SrPb2SnBr8 in P2/m was studied in r²SCAN+rVV10, where its cell volume per atom equals 36 Å3/atom. Within DFT (r2SCAN), LaMg2Cu9 in P63/mmc, #194 is found to have a cell volume per atom of 15 Å3/atom. Within r²SCAN+U, Ra3CoTa2O9 in P-3m1, #164 is found to have a cell volume per atom of 14 Å3/atom. When KF (Fm-3m) is measured, the volume is 19.11 Å³/atom (diffraction). Within DFT (r2SCAN), KF in Fm-3m is found to have a cell volume per atom of 19 Å3/atom. Within DFT (r2SCAN), Fe7Pt6 in R-3m, #166 is found to have a cell volume per atom of 14 Å3/atom. Within DFT (r2SCAN), La2CuAl7 in P-4m2, #115 is found to have a cell volume per atom of 21 Å3/atom. Y3Rh2Cu in P4/mmm, #123 was studied in DFT (r2SCAN), where its cell volume per atom equals 20 Å3/atom. Within DFT (r2SCAN), La6Rh4Ag in Cmcm, #63 is found to have a cell volume per atom of 28 Å3/atom. ScTiIr in P-62m was studied in DFT (r2SCAN), where its cell volume per atom equals 18 Å3/atom. Yb2MgIrO6 in R-3 was studied in DFT (r2SCAN), where its cell volume per atom equals 12 Å3/atom. Within DFT (r2SCAN), CaSn3(P2O7)2 in P21/c, #14 is found to have a cell volume per atom of 14 Å3/atom. Within DFT (r2SCAN), BaZrWO6 in P-31c, #163 is found to have a cell volume per atom of 16 Å3/atom. Within r²SCAN+rVV10, Cs2KAs in P63/mmc, #194 is found to have a cell volume per atom of 43 Å3/atom. ZrNbAs in Pnma, #62 was studied in DFT (r2SCAN), where its cell volume per atom equals 18 Å3/atom. Within DFT (r2SCAN), Sr2AgTcO6 in P21/c, #14 is found to have a cell volume per atom of 14 Å3/atom. Li2PtH4 in I4/mmm, #139 was studied in DFT (r2SCAN), where its cell volume per atom equals 9 Å3/atom. Within r²SCAN+rVV10, Cs4K2BiP in P-6m2, #187 is found to have a cell volume per atom of 46 Å3/atom. Within DFT (r2SCAN), Y3Pd2Ge4 in C2/m, #12 is found to have a cell volume per atom of 20 Å3/atom. Within DFT (r2SCAN), Ti2Co3Ga in P-3m1, #164 is found to have a cell volume per atom of 13 Å3/atom. Sc5BSe4 in I4/m, #87 was studied in DFT (r2SCAN), where its cell volume per atom equals 19 Å3/atom. In the lab, Ni3Se4 (C2/m) shows a volume of 16.79 Å³/atom (diffraction). Ni3Se4 in P-1, #2 was studied in DFT (r2SCAN), where its cell volume per atom equals 17 Å3/atom. Within DFT (r2SCAN), Ag5Zn4Ga in P4/mmm, #123 is found to have a cell volume per atom of 16 Å3/atom. Within r²SCAN+U+rVV10, Cs2LiNiBr6 in P-3m1, #164 is found to have a cell volume per atom of 30 Å3/atom. Within DFT (r2SCAN), V13Mn2 in P-1, #2 is found to have a cell volume per atom of 13 Å3/atom. Within r²SCAN+rVV10, Tb6NiBr10 in P-1 is found to have a cell volume per atom of 30 Å3/atom. Within DFT (r2SCAN), Cu14GaSi in Amm2, #38 is found to have a cell volume per atom of 12 Å3/atom. Within DFT (r2SCAN), Ag2OF2 in C2/m, #12 is found to have a cell volume per atom of 16 Å3/atom. Ni2PtBi6 in P-31m, #162 was studied in r²SCAN+rVV10, where its cell volume per atom equals 25 Å3/atom. Within r²SCAN+rVV10, C10H10ClCrNO3 in P-1, #2 is found to have a cell volume per atom of 11 Å3/atom. ZnBeF4 in I-4, #82 was studied in DFT (r2SCAN), where its cell volume per atom equals 16 Å3/atom. Within r²SCAN+U, Li4Fe3GaO8 in R-3m, #166 is found to have a cell volume per atom of 9 Å3/atom. Ti3VIn2 in P-3m1, #164 was studied in DFT (r2SCAN), where its cell volume per atom equals 18 Å3/atom.